Calculated properties

| Compound | Space group | Case | Functional | Remark | Result | experiment |
|---|---|---|---|---|---|---|
| PbSbAsO6 | P-31c, No. 163 | -1.2% (0001) biaxial strain | DFT (PBEsol) | - | electron band mass 0.36 m_e | - |
| Co3Ag3Sn2 | Pmm2, No. 25 | - | DFT (PBEsol) | - | ρ 9.944 g/cc; average nearest-neighbor distance ⟨dNN⟩ 2.625 Å; lattice parameter a 4.424 Å; unit-cell edge length b 5.612 Å; c-axis lattice parameter 4.963 Å; average Ag-site bond length (12 nearest neighbors) 2.818 Å | - |
| Nb2CN | P3m1, No. 156 | -1.5% (0001) biaxial strain | DFT (PBEsol) | - | average volume per atom 13.2 Å^3/atom | - |
| antifluorite dirubidium selenide | Fm-3m, No. 225 | at a pressure of 2 GPa | DFT (r2SCAN) | - | average volume per atom 39.2 Å^3/atom | Rb2Se (Fm-3m) at ambient pressure: volume 42.97 Å³/atom (diffraction) |
| CdMgZn2Se4 | P-42m, No. 111 | +1.6% (110) biaxial strain | SCAN | - | electron band mass 0.13 m_e | - |
| Ni | Fm-3m | - | DFT (PBE) | - | net magnetic moment μ 0.58 μB/atom | saturation moment per atom 0.61 μB (fcc, 0 K) |
| HfZr2NbO8 | I-4, No. 82 | uniaxial ε_[001] = -3%, ε⊥ = 0 | DFT (LDA) | doubtful | DOS within ~0.4 eV of EF 0.327 states/eV per atom | - |
| TaNbN2 | Pc, No. 7 | - | PET-OMAD-S (machine-learned potential) | - | enthalpy of formation -1.29 eV per atom | - |
| LaTaO4 | Pmn21 | - | DFT (PBE) | - | average volume per atom 24.6 Å^3/atom | LaTaO4 (Cmc21): volume 13.63 Å³/atom (diffraction) |
| Ti4ZnGeC2 | P-6m2 | +1% biaxial strain in the (10-10) plane | PET-MAD-S 1.6 (machine-learned potential) | - | average volume per atom 13.6 Å^3/atom | - |
| TiHf2NbO8 | Pmmm, No. 47 | - | DFT (PBEsol) | - | enthalpy of formation -3.23 eV per atom | - |
| Cd4HgSe5 | P6_3mc, No. 186 | - | MACE-MPA-0+D3(BJ) (machine-learned potential) | - | min. optical phonon freq. at Γ (imag. as negative) 10.78 cm^-1 | - |
| HfZrN2 | P-6m2, No. 187 | - | r²SCAN+SOC | - | DOS within ~0.2 eV of EF 0.257 states/eV per atom | - |
| Pt3NiGe2Si2 | Pm, No. 6 | +1% (100) biaxial strain | DFT (PBEsol) | - | DOS within ~0.2 eV of EF 0.312 states/eV per atom; E_strained − E_unstrained 2.073 meV atom⁻¹; average in-plane normal stress (+ tensile, − compressive) 2.178 GPa | - |
| Sn3Si | P3m1, No. 156 | - | RPBE | - | enthalpy of formation 0.14 eV per atom | - |
| SrZn2Sb2 | P-3m1 | at 8 GPa | RPBE+SOC | - | average volume per atom 24.9 Å^3/atom | SrZn2Sb2 (P-3m1) at ambient pressure: volume 27.06 Å³/atom (diffraction) |
| TaNbO5 | P2/m | +0.75% shear strain between [001] and [010] | WC | - | calculated lowest direct band-gap energy E_dir 1.599 eV | - |
| ZnPd5Br2 | - | atomically thin sheet | DFT (r2SCAN) | - | work function 5.22 eV | - |
| ScYAl2O6 | P-3m1 | - | DFT (PBEsol) | - | average volume per atom 11.0 Å^3/atom | - |
| ZrWN2 | R-3m, No. 166 | - | DFT (PBE) | - | average volume per atom 11.0 Å^3/atom | - |
| HfZrSe4 | - | atomically thin sheet, +3% in-plane biaxial strain | DFT (LDA) | - | electron affinity 5.28 eV | - |
| W3Ti4MoSi8 | Pm | - | DFT (LDA) | - | average volume per atom 13.9 Å^3/atom | - |
| Zn3CdTe4 | P6_3mc, No. 186 | - | DFT (r2SCAN) | - | hole eff. mass (directional harmonic avg.) 0.266 m_e | - |
| Ti4CoAl7 | Pmmm | - | WC | not the ground state | net magnetic moment μ 0.11 μB/atom | - |